At the OFR2 level, rhombohedral CaGa₂As₂O₇ [R32] shows an average volume per atom of 15 Å^3/atom. At the BEEF-vdW level, orthorhombic Ba₃SiO [Imma] (at a pressure of 4.5 GPa) (remark: doubtful: the gap is so narrow that the bands may be crossed or inverted) shows a calculated minimum vertical band gap of 0.018 eV. At the DFT (r2SCAN) level, cubic NiS [Fm3̄m] shows an average volume per atom of 13 Å^3/atom. In experiments on NiS (R3m), the volume is 14.02 Å³/atom (diffraction). At the DFT (r2SCAN) level, orthorhombic Cs₂Ag₂TiSe₄ [C222] shows a lowest optical phonon frequency at Γ (imaginary shown as negative) of 25.52 cm-1, a ⟨ε_∞⟩ of 4.921 and a zero-frequency electronic refractive index (directional average) of 2.218. At the DFT (r2SCAN) level, double perovskite La₂FeCoO₆ [R3̄] shows an average volume per atom of 11 Å^3/atom. According to r2SCAN+SOC, cubic ordered Ba₀.₅Ca₀.₅NbO₃ [Fm3̄m] (at a pressure of 7.5 GPa) has an average volume per atom of 13 Å^3/atom. At the HISS level, GaAl3N3P [Amm2] shows an average volume per atom of 13 Å^3/atom. According to mBJ, rhombohedral MgHfO₃ [R3̄] has a calculated minimum vertical band gap of 6.748 eV. At the vdW-DF-cx level, tetragonal Sc₂RuNi [P4/mmm] shows a D(E) averaged from about 0.2 eV below to about 0.2 eV above E_F of 0.415 states/eV per atom. At the hybrid DFT (HSE06) level, Si4C3Ge [Pmm2] (-1% biaxial strain in the (001) plane) shows a D(E) averaged from about 0.2 eV below to about 0.2 eV above E_F of 0.082 states/eV per atom and a half-trace of the in-plane stress tensor (compression negative) of -3.264 GPa. According to DFT (r2SCAN), Zn3WN4 [I-42m] (-3% biaxial strain in the (100) plane, other dimensions held) has a ⟨d_NN⟩ of 1.909 angstrom, a shortest N–neighbor distance in the first coordination shell of 1.862 angstrom and a longest N bond length in the first coordination shell of 1.999 angstrom. According to hybrid DFT (HSE06), trigonal LaTiPt₂Ge₂ [P3̄m1] has a calculated band-gap energy of 0.0 eV. According to hybrid DFT (HSE06), GeSi3C6 [Cm] (at 5 GPa) has a D(E) averaged from about 0.2 eV below to about 0.2 eV above E_F of 0.107 states/eV per atom. At the PET-MAD-S 1.6 (machine-learned potential) level, hexagonal RbBC [P6₃/mmc] shows a bulk modulus K of 120 GPa. At the SevenNet-0 (machine-learned potential) level, tetragonal ScRhIr₂ [P4/mmm] (remark: without LO-TO splitting) shows a highest-frequency Γ mode without LO–TO splitting of 205 cm-1. According to PET-OMat-S (machine-learned potential), trigonal Pd₂AgGa₂ [P3̄m1] has a lowest optical phonon frequency at Γ (imaginary shown as negative) of 83.59 cm-1. According to rVV10, trigonal Zr₃S₂Se₄ [P3̄m1] ((0001) biaxial strain, ε = +2%) has an average volume per atom of 26 Å^3/atom. According to rVV10, monoclinic HgCPN [P2₁/m] has a calculated band-gap energy of 2.2 eV. At the DFT-PBEsol level, cubic MnFe₃ [Pm3̄m] (remark: doubtful) shows a D(E) averaged from about 0.4 eV below to about 0.4 eV above E_F of 1.548 states/eV per atom, a VRH shear modulus G of 180.2 GPa, an E_VRH of 455.1 GPa, a frequency of the highest optical mode at Γ in the computed cell of 208.3 cm-1, a mixing energy relative to Fe and Mn in the Fm3̄m structure of -27.84 meV per atom and a polycrystalline Poisson's ratio ν (Hill average) of 0.263. At the HSE12s level, orthorhombic VPd₂ [Immm] ([001] axis strained uniaxially by -0.8%) shows a calculated band-gap energy of 0.0 eV. At the MACE-MPA-0 (machine-learned potential) level, SrCaTiPtO6 [I-4] shows a formation enthalpy of -2.5 eV/atom. According to SevenNet-0 (machine-learned potential), monoclinic ordered In₀.₅Al₀.₅BN₂ [Pm] (remark: without LO-TO splitting) has a highest-frequency Γ mode without LO–TO splitting of 1009 cm-1. At the r2SCAN+SOC level, orthorhombic InTiF₅ [Imm2] (remark: doubtful) shows an average electron effective mass of 3.47 mₑ. According to DFT (r2SCAN), 21R-SiC ([11̄00] axis strained uniaxially by +1.2%) has a mean strain normal to the load axis of -0.160 %.